Q: What does TASK give for Co2 Ir1 W1 (Amm2, #38)?
A: The computed energy gap is 0.0 eV.

Q: What does HSE12s give for ordered BaMo0.5W0.5O4 (P2/c, #13) (2:2 superlattice)?
A: The computed energy gap is 5.8 eV.

Q: What does HSE give for Br2 Ca1 Pb1 Se2 Tl2 (R3m, #160) (2:2 superlattice)?
A: The computed energy gap is 1.3 eV.

Task: estimate the PBEsol+DMFT result for Co1 Fe1 Ru4 Sc6 (Pmmm, #47) (1:1 superlattice).
Answer: computed energy gap 0.0 eV

Q: What does SG4 give for calcium selenate (CaSeO4) (I4_1/a, #88)?
A: The computed energy gap is 3.6 eV.

Q: What does PBEsol+DMFT give for Cr1 Mo1 P2 (P-3m1, #164) (3:3 superlattice)?
A: The computed energy gap is 0.0 eV.

Task: estimate the HSE result for LiLa2AuO2TeS (Pmm2) (1 + 1 superlattice).
Answer: computed energy gap 2.0 eV

Task: estimate the LDA (VWN) result for IrTeF (P3m1).
Answer: computed energy gap 0.8 eV

Measurements on Mo1 Rh1 (phase not stated) find a band gap of 0 eV (a metal, no gap).
Task: estimate the LDA result for Mo1 Rh1 (P4/mmm, #123).
Answer: computed energy gap 0.0 eV

Task: estimate the LDA result for C3 Mo4 (R-3m, #166).
Answer: computed energy gap 0.0 eV

As measured, V3Pt (Pm-3n) has a band gap of 0 eV (a metal, no gap).
Task: estimate the rev-vdW-DF2 result for A15 V3Pt (Pm-3n).
Answer: computed energy gap 0.0 eV

Task: estimate the HSE result for RuWO4 (Cmmm) (1 + 1 superlattice).
Answer: computed energy gap 0.0 eV

Q: What does HSE give for Al1 Au1 Cu1 Sc4 Zn1 (R-3m, #166) (2:2 superlattice)?
A: The computed energy gap is 0.0 eV.

Q: What does r²SCAN give for Cu1 Ga1 Hg2 S4 (I-42m, #121)?
A: The computed energy gap is 0.3 eV.

Task: estimate the r²SCAN result for C1 Ge4 Sn1 (Cm, #8).
Answer: computed energy gap 0.0 eV

Experiment gives MgTe (F-43m) a band gap of 3.67 eV (2 K).
Task: estimate the r2SCAN-L result for magnesium telluride (MgTe) (Fm-3m, #225).
Answer: computed energy gap 0.9 eV

Q: What does HSE give for Bi1 Li2 Sb1 Sr2 Te6 (Pm, #6) (1:1 superlattice)?
A: The computed energy gap is 1.5 eV.

Q: What does LDA (VWN) give for Mn1 S1 Se1 (P3m1, #156) (1:1 superlattice)?
A: The computed energy gap is 0.0 eV.

Q: What does SCAN give for Ga6N3P2As (Pm)?
A: The computed energy gap is 0.0 eV.

Task: estimate the HSE result for ordered CuIn0.5Ga0.5O2 (R-3m, #166) (1:1 superlattice).
Answer: computed energy gap 1.9 eV

In the lab, KTa0.5Nb0.5O3 (alloy) shows a band gap of 3.6 eV.
Q: What does LDA give for ordered KTa0.5Nb0.5O3 (R3m, #160) (1:1 superlattice)?
A: The computed energy gap is 2.3 eV.

Task: estimate the SCAN result for ordered Cd0.5Hg0.5Se (P-4m2, #115) (1:1 superlattice).
Answer: computed energy gap 0.0 eV

Task: estimate the HSE result for CsKNb2N4 (F-43m).
Answer: computed energy gap 2.6 eV

In the lab, NbRu3 (phase not stated) shows a band gap of 0 eV (a metal, no gap).
Task: estimate the MVS result for NbRu3 (P63/mmc).
Answer: computed energy gap 0.0 eV

Q: What does GGA-PBEsol give for ordered Sn0.5Ge0.5O2 (I-4m2, #119) (1:1 superlattice)?
A: The computed energy gap is 1.2 eV.

Task: estimate the LDA result for Ca1 S2 Y1 (P4/mmm, #123).
Answer: computed energy gap 0.0 eV

Experiment gives YN (Fm-3m) a band gap of 1.5 eV.
Task: estimate the GGA-PBEsol result for B1 yttrium nitride (remark: doubtful: the gap is so narrow that the bands may be crossed or inverted).
Answer: computed energy gap 0.1 eV

Q: What does r²SCAN give for ordered TiNiSi0.5Ge0.5 (P2_1/m, #11) (2:2 superlattice)?
A: The computed energy gap is 0.0 eV.

Task: estimate the GGA-PBEsol result for ζ-Ta4C3.
Answer: computed energy gap 0.0 eV

Task: estimate the HSE12 result for Ca2 Pt1 Rh1 Si2 (P-4m2, #115) (1:1 superlattice).
Answer: computed energy gap 0.0 eV

Q: What does r2SCAN+rVV10 give for Ga1 Ge2 Y1 (P4/mmm, #123)?
A: The computed energy gap is 0.0 eV.

Task: estimate the BEEF-vdW result for La1 P4 Sc3 (Cmmm, #65).
Answer: computed energy gap 0.0 eV